DFT results

Crystal	Space group	Case	Method	Remark	Result	experiment
NbO6Pb2Sc	No. 38	+2% (001) biaxial strain, out-of-plane dimension fixed	PBE0	-	calculated Eg^dir 4.577 eV	unstrained NbO6Pb2Sc (alloy, Pm-3m): band gap = 3.2 eV (optical absorption edge)
Sn3C2Ge	Cm	-	MACE-MPA-0 (machine-learned potential)	-	Debye temperature from elastic constants 266.7 K	-
ordered Nb0.25Ta0.75Ge	No. 47	-	PBE	-	mass density 11.30 g/cm3; mean nearest-neighbour (NN) spacing 2.663 Å; unit-cell parameter a 3.539 Å; length of lattice vector b 4.831 Å; unit cell dimension c 7.963 Å; average distance from the Ge site to its 4 nearest neighbors 2.664 Å	-
ordered In0.25Ga0.75Se	No. 8	(100) plane strained biaxially by -1.6%	r2SCAN+D3(BJ)	-	calculated Eg^dir 1.543 eV	-
W2Mo2S7Te	P3m1	+1.5% biaxial strain in the (0001) plane	PBE+D3(BJ)	-	atomic volume 18.5 Å^3/atom	-
HfGeO4	P-4m2	-	LDA	doubtful	directionally averaged hole effective mass (harmonic mean) 1.657 m₀	-
LiNb2O5	No. 62	same cell size and shape as LiV2O5	HSEsol	doubtful: a missing or small moment may come from starting with too little spin, or none	calculated bandgap energy 0.00 eV	-
MnFe2Ni9	Cmmm	+3% biaxial strain in the (100) plane, other dimensions held	LAK	-	magnetic moment per atom 1.39 Bohr magnetons per atom	-
Bi2Sb2SeTe5	No. 160	(0001) plane strained biaxially by -2.25%	MACE-MPA-0+D3(BJ) (machine-learned potential)	-	strain energy 5.971 meV/atom; average in-plane normal stress (+ tensile, − compressive) -1.366 GPa	-
H4HfSc	No. 166	-	PBEsol	-	electronic DOS in a window of about ±0.2 eV centered on the Fermi energy 0.214 states/eV per atom	-
MoNi3Pt2Si6	No. 99	-	SevenNet-l3i5 (machine-learned potential)	-	heat of formation -0.44 eV atom⁻¹	-
natrite (sodium carbonate)	-	-	r2SCAN	-	atomic volume 11.2 Å^3/atom	volume = 11.52 Å³/atom (diffraction)